Simulation summary

Within DFT-r2SCAN, Sr5CaAg4Hg2 (C2/m) is found to have a density of states within about 0.4 eV of the Fermi level of 0.714 states/eV per atom.
Within DFT-PBEsol, YMnFeAl2C (Pmmm) is found to have a density of 5.426 g/cm³, a mean distance to the nearest neighbour of 2.221 Å, a mean distance from Mn to its 2 nearest neighbours of 1.923 Å and a mean distance from Fe to its 2 nearest neighbours of 1.932 Å.
TiRuC (Pmn21) was studied in DFT-PBEsol, where its formation energy equals -0.5 eV per atom.
Within r²SCAN-L, ferruccite (sodium tetrafluoroborate) is found to have a calculated band gap of 8.3 eV.
Within TASK, SnHgSe2 (R3m) is found to have a calculated band gap of 0.8 eV.
Within PET-OMat-S (machine-learned potential), Ru2NiAl3 (Cmmm) is found to have a volume of 13 Å³ per atom.
Hf2V2N3 (I4/mmm) was studied in optPBE-vdW, where its density of states within about 0.2 eV of the Fermi level equals 0.542 states/eV per atom.
Y3ZnHgIn (I4/mmm) was studied in vdW-DF3-opt2 (remark: doubtful: it includes the strain energy of another functional's geometry), where its energy of mixing from Y3Zn2In and Y3Hg2In in the P4/mmm structure equals 11.27 meV/atom.
SiB (R3m) was studied in r²SCAN+SOC, where its calculated band gap equals 0.0 eV.
thallium indium disulfide (R3m) was studied in DFT (LDA), where its volume equals 23 Å³ per atom. When TlInS2 (P63/mmc) is measured, the volume is 23.43 Å³/atom (diffraction).
Within DD-r²SCANH, AlB2N3 (P63mc) (at 4 GPa) is found to have a calculated band gap of 6.0 eV.
bcc gold was studied in RPA@r²SCAN, where its energy relative to the fcc structure equals 28.42 meV/atom.
Within DFT-HSE06, SrTiPt2Ga (I-4m2) is found to have a calculated band gap of 0.0 eV.
Within DFT-PBEsol, Cs2NaZnF6 (Fm-3m) (at 8 GPa) (remark: without LO-TO splitting) is found to have a highest zone-center phonon frequency of 444 cm⁻¹.
Sr4Sb2O (I4mm) was studied in DD-RSH-CAM+SOC, where its calculated smallest direct gap equals 1.639 eV.
Within DFT-r2SCAN, LiGeTaO5 (C2/c) is found to have a lowest optical phonon at the zone centre (negative if imaginary) of -50.68 cm⁻¹, a mean electronic relative permittivity of 3.821 and a long-wavelength refractive index (mean over directions) of 1.955.